Formula; Symmetry; Case; observed; Method; Remark; net spin moment [μ_B/atom]
F4MnNa2; Fmmm, orthorhombic; -; -; mBJ; -; 0.00
ZrFeCo4; F-43m; -; -; DFT-HSE06; -; 1.46
Cl6Cr; P-31m, trigonal; in the unit cell of MoCl6; -; rev-vdW-DF2; -; 0.00
CaMn2Sb2; P-3m1; -; -; WC; not the ground state; 1.72
Co3Ir3Nb2; P-6m2, hexagonal; in the unit cell of Mo2Ir3Co3; -; mTASK; -; 0.46
GaMnNO; Pca21, orthorhombic; in the unit cell of ZnGaNO; -; DFT-r2SCAN; -; 1.25
Co3Ni2; P4/mmm; +2.25% biaxial strain in the (110) plane; unstrained Co0.6Ni0.4 (alloy, Fm-3m): saturation moment per atom 1.33 μB; HSE03; -; 1.42
CrS4Zn2; Ama2, orthorhombic; -; -; DFT-HSE06; -; 0.29
O4RuTa; P2/c, monoclinic; -; -; PBEsol+SOC; -; 0.16
Pd2Mn; Pnma; -; -; DFT-r2SCAN; not the ground state; 1.55
Au2BaSe4V; I222, orthorhombic; in the ferromagnetic phase; -; DFT-HSE06; -; 0.13
Mg2Y2MnS6; C2/m; on the lattice of Mg2Sc2MnS6; -; DFT-PBEsol; -; 0.45
CoCu3Ni3; Imm2; -; -; DFT-r2SCAN; -; 0.45
Al4CoGd2Si2; I4/mmm, tetragonal; [110]–[001] shear strain: +3%; -; DFT-PBEsol; -; 1.58
Mn3Se2Sn2; R-3m, rhombohedral; in the ferromagnetic phase; -; DFT-r2SCAN; -; 1.10
Cs2CuSe3SnTe; Cm, monoclinic; -; -; optB88-vdW; -; 0.00
Au7Mn5; C2/m, monoclinic; -; -; TM; -; 1.75
rhombohedral FeLaO3; -; -1% strain applied along the [11-20] axis; unstrained FeLaO3 (orthorhombic perovskite, Pnma): saturation moment per atom 0.0088 μB (single crystal, in a saturating field, weak ferromagnetic moment of canted antiferromagnet); DFT (LDA); -; 0.78
Ba2Cu2NiO2Se2; I4/mmm; -; -; DFT-HSE06; doubtful: the run may have ended in a false, metastable or unconverged electronic or spin state; 0.02
H6NiO3F3; R3m; -; -; DFT-PBEsol; -; 0.08
Ge4PtV2; R-3m, rhombohedral; -; -; DFT-HSE06; -; 0.66
Ti3MoMn4; Fmmm; -; -; DFT-PBEsol; -; 0.11
CCoSc; P42/mmc, tetragonal; (001)-layered antiferromagnetic order; -; DFT (LDA); doubtful; 0.00
Fe5ScTa4; P4/mmm, tetragonal; -; -; DFT-HSE06; -; 0.31
Pb3ZrTiRuO9; Amm2; +2.4% biaxial strain in the (100) plane; -; r2SCAN+rVV10; -; 0.13
Al3Fe2Pt; P4/mmm, tetragonal; -; -; DFT-r2SCAN; -; 0.04
C14H10Br4FeS9; P-1, triclinic; external pressure of 4 GPa; -; r2SCAN0; -; 0.13
NpF4; I41/amd; -; -; DFT-HSE06; -; 0.60
FeCoSn; P3m1; -; FeCoSn (P63/mmc): saturation moment per atom 0.98 μB (polycrystal, 5 K, SQUID magnetometry); DFT-PBEsol; -; 1.00
Al3Fe4Mn; P4/mmm, tetragonal; -2% strain applied along the [001] axis; -; DFT-r2SCAN; doubtful: it relaxed to a cell whose proportions differ from the given one's by over 8%; 1.50
CrN6Nb5; C2/m, monoclinic; -; -; DFT-HSE06; not the ground state; 0.25
Sr2IrO4; P4/mmm; -3% biaxial strain in the (100) plane; unstrained Sr2IrO4 (I41/acd): saturation moment per atom 0.0071 μB (polycrystal, 5 K, weak ferromagnet, value at 70 kOe, magnetometry); HLE16; -; 0.00